Simulation summary

When Ni$_{5}$Cu$_{3}$In$_{4}$ (P3m1) (+2% uniaxial strain along [0001]) is calculated with DFT-PBEsol, the computed band gap is 0.00 eV.
When wurtzite Si$_{0.5}$Ge$_{0.5}$ (+2.4% uniaxial strain along [11-20]) is calculated with DFT (LDA), the volume is 20.9 Å³/atom.
When NiAs-type TiTe is calculated with DFT-PBEsol, the density of states within about 0.2 eV of the Fermi level is 0.634 states/eV per atom.
We ran DFT-PBEsol on GaAlAsSb (R3m) (+1.5% biaxial strain in the (0001) plane) and found that its lattice constant a is 4.234 Å, its lattice constant c is 20.33 Å, its density is 4.631 g/cm³, its mean distance to the nearest neighbour is 2.522 Å, its shortest distance from Al to its first shell of neighbours is 2.546 Å and its longest distance from Al to its first shell of neighbours is 2.670 Å.
We ran DFT-PBE on Fe$_{2}$CuNi$_{5}$ (Pmmm) (+1% biaxial strain in the (001) plane, other dimensions held) and found that its net moment is 1.12 μB/atom.
We ran rev-vdW-DF2 on ReCl$_{6}$ (R-3) (at 2 GPa) and found that its density of states within about 0.2 eV of the Fermi level is 0.607 states/eV per atom, its spin polarisation near the Fermi level is 54.08 % and its largest spin moment on one atom is 0.742 μB.
Experimentally, RbH (Fm-3m) has a = 6.05 Å (rock salt) and a density of 2.6 g/cm³ (cubic, 298 K). When NaCl-type RbH is calculated with DFT-PBEsol, the lattice constant a is 5.911 Å, the density is 2.781 g/cm³, the mean distance to the nearest neighbour is 2.955 Å, the shortest distance from H to its first shell of neighbours is 2.955 Å and the longest distance from H to its first shell of neighbours is 2.955 Å.
We ran DFT-PBEsol on ZrNbCN (P4/mmm) and found that its elastic constant C13 is 104.8 GPa, its elastic constant C33 is 702.4 GPa, its elastic constant C44 is 159.6 GPa, its Poisson's ratio (Hill average) is 0.229, its longitudinal speed of sound in a polycrystal is 8.405 km/s and its transverse speed of sound in a polycrystal is 4.986 km/s.
When ordered Sn$_{2.25}$Si$_{0.75}$O$_{4}$ (C222) is calculated with SCAN (remark: doubtful), the hole mass (harmonic mean over directions) is 1.695 m_e.
We ran PBE+SOC on a 2D form of TiSTe (+2% biaxial strain in its plane) (remark: doubtful) and found that its density of states within about 0.2 eV of the Fermi level is 0.336 states/eV per atom.
We ran MACE-MPA-0 (machine-learned potential) on Sr$_{2}$ZrRuO$_{6}$ (C2/m) (-0.75% uniaxial strain along [100]) and found that its energy relative to the unstrained cell is 0.382 meV/atom and its uniaxial stress, positive in tension is -1.213 GPa.
When LaLuO3 (Pnma) is measured, the optical gap is 5.6 eV (at an unstated temperature, on a single crystal). We ran PBE0@PBE on LaLuO$_{3}$ (P3m1) (+1% uniaxial strain along [0001]) and found that its computed smallest direct gap is 6.988 eV.
We ran HSE06@PBE on 1T-HfS$_{2}$ (+2% uniaxial strain along [1-100]) and found that its computed smallest direct gap is 2.766 eV.
When WMoAgAl5 (P4/mmm) (+2.4% biaxial strain in the (100) plane) is calculated with optB88-vdW, the volume is 16.1 Å³/atom.
When MoTaSe$_{4}$ (P-6m2) (at 1.5 GPa) is calculated with DFT (LDA), the density of states within about 0.2 eV of the Fermi level is 0.448 states/eV per atom.
Experiment gives GeO2 (rutile, P42/mnm) a band gap of 4.68 eV. When GeO$_{2}$ (C222$_{1}$) is calculated with HSE06@PBE, the computed band gap is 5.36 eV.
When CsCl-type LiPd is calculated with DFT-PBEsol, the computed band gap is 0.00 eV.
We ran DFT-PBEsol on ZnSnO$_{3}$ (R32) and found that its mean electron mass is 0.18 m_e.
When LiAuB$_{2}$C$_{2}$ (P-3m1) is calculated with MACE-MPA-0 (machine-learned potential) (remark: doubtful: it relaxed to a cell whose proportions differ from the given one's by over 8%), the bulk modulus is 72 GPa.
When Pb2SnTiO6 (Pmm2) is calculated with DFT-PBEsol, the density is 8.547 g/cm³, the mean distance to the nearest neighbour is 2.048 Å, the lattice constant a is 3.998 Å, the lattice constant b is 7.935 Å, the lattice constant c is 4.146 Å and the mean distance from the Sn site to its 6 nearest neighbours is 2.053 Å.
In experiments on Pt3Ga (Pm-3m), the formation enthalpy is -165 kJ/mol (powder, direct synthesis calorimetry at 1373 K). When L12 Pt$_{3}$Ga is calculated with RPBE (remark: doubtful: it includes the strain energy of another functional's geometry), the energy of formation is -0.40 eV/atom.
When NiPt (P-6m2) is calculated with DFT-PBE (remark: doubtful), the mean Fermi velocity is 2.345 10⁵ m/s.
We ran DFT-PBE on Sr$_{2}$CaMoO$_{6}$ (Fm-3m) and found that its shear modulus (Hill average) is 31.73 GPa, its Young's modulus (Hill average) is 87.22 GPa, its elastic constant C11 is 236.2 GPa, its elastic constant C12 is 55.17 GPa and its elastic constant C44 is 12.84 GPa.
We ran DFT-PBEsol on ordered Ca$_{0.5}$Sr$_{0.5}$O$_{2}$ (I422) (+3% uniaxial strain along [001], other dimensions held) and found that its computed band gap is 2.49 eV.